We ran PET-OMAD-S (machine-learned potential) on GaAlLi2Te4 (I-4) and found that its formation energy is -0.62 eV/atom.

When alpha-Bi2Mg3 is calculated with LDA, the volume is 27.1 Å3/atom.

When CsCl-type TlY is calculated with PBEsol, the bulk modulus B is 62 GPa.

We ran PET-OMAD-S (machine-learned potential) on MgKP (P4/nmm) and found that its bulk modulus B is 30 GPa.

When TiMoCu2 (P-6m2) is calculated with EAM (force field) (remark: doubtful: it relaxed to a cell whose proportions differ from the given one's by over 8%; without LO-TO splitting), the maximum zone-center phonon frequency (no LO-TO splitting) is 258 cm^-1.

We ran r2SCAN on NiMo (Pm-3m) (on the lattice of WMo) and found that its theoretical band gap Eg is 0.00 eV.

We ran PET-OMat-S+D3(BJ) (machine-learned potential) on beta-Li3Sb (-1.6% uniaxial deformation along [110]) and found that its volume is 15.9 Å3/atom. Experiment gives unstrained Li3Sb (Fm-3m) a volume of 17.64 Å³/atom (diffraction).

When 2H-SnS2 is calculated with PBE+D3(BJ), the cell parameter a is 3.668 Å, the c-axis length is 5.782 Å, the ρ is 4.507 g/cm3, the average nearest-neighbor distance is 2.583 Å, the shortest Sn–neighbor distance in the first coordination shell is 2.583 Å and the maximum distance from Sn to its first-shell neighbors is 2.583 Å. Measurements on it find a = 3.639, c = 5.868 Å (berndtite C6) and a density of 4.5 g/cm³ (288 to 298 K).